Computed values

Within DFT-HSE06, alpha-SnS (+1.6% equibiaxial strain in (001)) is found to have a computed smallest direct gap of 1.857 eV. In the lab, unstrained SnS (alpha-SnS, orthorhombic Pnma) shows a smallest direct gap of 1.3 eV (single crystal, 300 K, spectroscopic ellipsometry).
AgPd2RhMg4 (R-3m) (+1% equibiaxial strain in (0001)) was studied in PET-OMat-S (machine-learned potential), where its volume equals 16.6 Å³/atom.
KCN (Cc) (P = 2 GPa) was studied in DFT-PBEsol (remark: doubtful), where its lattice constant b equals 4.470 Å.
RbBrCl2 (R-3m) (+2% biaxial strain in the (0001) plane) was studied in DFT-r2SCAN, where its energy relative to the unstrained cell equals 1.790 meV/atom and its mean in-plane stress, positive in tension equals 0.567 GPa.
Al5NbTi6 (P2/m) was studied in MACE-MPA-0 (machine-learned potential), where its volume equals 16.5 Å³/atom.
AgCo4NiGa2 (R-3m) was studied in DFT-r2SCAN, where its density of states within about 0.2 eV of the Fermi level equals 0.836 states/eV per atom, its spin polarisation near the Fermi level equals -57.24 % and its largest spin moment on one atom equals 1.467 μB.
TiV4Nb (F-43m) was studied in HSEsol, where its density of states within about 0.2 eV of the Fermi level equals 1.501 states/eV per atom.
Within DFT-PBEsol, CoAlNbTi3 (Amm2) is found to have a net magnetic moment of 0.05 μB/atom.